First-principles data

Formula & Symmetry & System & experimental value & Method & Remark & Result \\
\hline
Ti2VRuN4 & P-6m2 & - & - & hybrid DFT (HSE06) & - & lowest Γ-point phonon frequency excluding acoustic modes (imaginary reported as negative) -265.9 1/cm \\
Ag2HgSiSe3Te & Cm & -1.5% biaxial strain in the (010) plane & - & DFT (PBEsol) & - & mean atomic volume 26 Å³ per atom \\
Sr2CaPBi & P4/mmm & - & - & AM05 & - & calculated Eg 0.0 eV \\
TiNi4Zn2Ge & P4/mmm & 33% unlike-species pairs, P4/mmm ordering & - & DFT (r2SCAN) & - & electronic density of states near the Fermi level (within about 0.4 eV) 0.640 states/eV per atom; energy measured from that of the P4/mmm ordering with an unlike-pair fraction of 100% -47.42 meV atom⁻¹ \\
AuCu2InSn4 & P-3m1 & - & - & DFT (PBEsol) & - & mean atomic volume 22 Å³ per atom \\
Hf5Ga3 & P6_3/mcm & (0001) plane strained biaxially by +1.6% & - & DFT (r2SCAN) & - & electronic density of states near the Fermi level (within about 0.4 eV) 0.700 states/eV per atom; strain energy Es 9.027 meV atom⁻¹; avg. in-plane stress (+ = tension) 4.544 GPa \\
InGeP & R3m & - & - & DFT (r2SCAN) & - & E_form 0.1 eV per atom \\
LaNiNb2O7F & P4/mmm & - & - & hybrid DFT (HSE06) & - & maximum site-projected spin moment 1.817 μB \\
CsSiN & P4/nmm & - & - & r2SCAN-L & - & mean atomic volume 33 Å³ per atom \\
VWB4 & Pmmm & - & - & DFT (LDA) & - & electronic density of states near the Fermi level (within about 0.2 eV) 0.458 states/eV per atom \\
CaZn & Cmcm & +3.6% shear strain between [100] and [010] & - & MS2 & doubtful & average band velocity magnitude at EF 4.979 10⁵ m/s \\
GeHf6C6Sn & R3m & - & - & DFT (r2SCAN) & - & electronic density of states near the Fermi level (within about 0.4 eV) 0.194 states/eV per atom \\
Hf3Ti3Ir2 & R32 & - & - & DFT (r2SCAN) & - & mean atomic volume 17 Å³ per atom \\
MgAl2Se4 & Ima2 & C2 ordering & - & WC & - & calculated Eg 1.5 eV \\
Au3Sc3S3Te2Se & Cm & - & - & PET-OMAD-S (machine-learned potential) & without LO-TO splitting & highest optical phonon frequency at Γ 305 1/cm \\
antimony arsenide (SbAs) & Imm2 & - & SbAs (R-3m): volume = 25.35 Å³/atom (diffraction) & r2SCAN+D3(BJ) & - & mean atomic volume 25 Å³ per atom \\
C18H14O2Se2 & P-1 & (010) plane strained biaxially by -0.75% & - & evGW0@r2SCAN & - & calculated Eg 2.0 eV \\
W6Cu7 & R-3m & - & - & hybrid DFT (HSE06) & doubtful: it includes the strain energy of another functional's geometry & E_form 0.4 eV per atom \\
Zr2Rh4NiIr & Cmmm & - & - & MACE-MPA-0 (machine-learned potential) & - & compression modulus 208 GPa \\
Hg3Zn3Se4Te2 & Cm & - & - & Stillinger-Weber (force field) & - & compression modulus 58 GPa \\
Ti2SiGe & C2/m & under biaxial strain of +1% in the (100) plane, other dimensions fixed & - & PET-OMat-S (machine-learned potential) & - & strain energy Es 2.460 meV atom⁻¹; avg. in-plane stress (+ = tension) 2.440 GPa \\
HgBe4SSe4 & R3m & - & - & PET-MAD-S 1.6 (machine-learned potential) & - & elastic modulus C44 39.43 GPa; Hill-averaged Poisson ratio 0.247; longitudinal wave velocity of the polycrystalline aggregate 4.907 km/s; transverse acoustic velocity vT in polycrystalline form 2.843 km/s; elastic-constant Debye temperature TD 354.1 K \\
CrSn2 & I4/mcm & - & - & SevenNet-0 (machine-learned potential) & - & E_form 0.1 eV per atom \\
MoNb6Au & Amm2 & - & - & DFT (r2SCAN) & - & electronic density of states near the Fermi level (within about 0.2 eV) 0.801 states/eV per atom \\
CuHSe & Ama2 & - & - & DFT (PBEsol) & without LO-TO splitting & highest optical phonon frequency at Γ 2116 1/cm \\
scandium(III) telluride (Sc2Te3) & Fddd & (100) plane strained biaxially by +1.5% & - & r2SCANh & - & calculated direct band gap 0.815 eV \\
CsNbCl3 & P6_3/mmc & - & - & PET-OMat-S (machine-learned potential) & without LO-TO splitting & highest optical phonon frequency at Γ 277 1/cm \\
BaTa4S6 & P4/mmm & - & - & HSEsol & - & electronic density of states near the Fermi level (within about 0.4 eV) 0.194 states/eV per atom \\
BaCa2ZnSi2O8 & P-3m1 & - & - & rigid-ion Morse (force field) & - & elastic modulus C44 43.85 GPa; Hill-averaged Poisson ratio 0.287; longitudinal wave velocity of the polycrystalline aggregate 6.298 km/s; transverse acoustic velocity vT in polycrystalline form 3.444 km/s; elastic-constant Debye temperature TD 492.0 K \\
BaHfAs2 & P6_3/mmc & - & - & DFT (LDA) & - & electronic density of states near the Fermi level (within about 0.2 eV) 0.201 states/eV per atom \\
Mo3GaC2 & P6_3/mmc & - & - & PET-OMat-S (machine-learned potential) & - & mean atomic volume 12 Å³ per atom \\
AuRhO2 & P6_3/mmc & - & - & N12 & - & lowest Γ-point phonon frequency excluding acoustic modes (imaginary reported as negative) 69.34 1/cm \\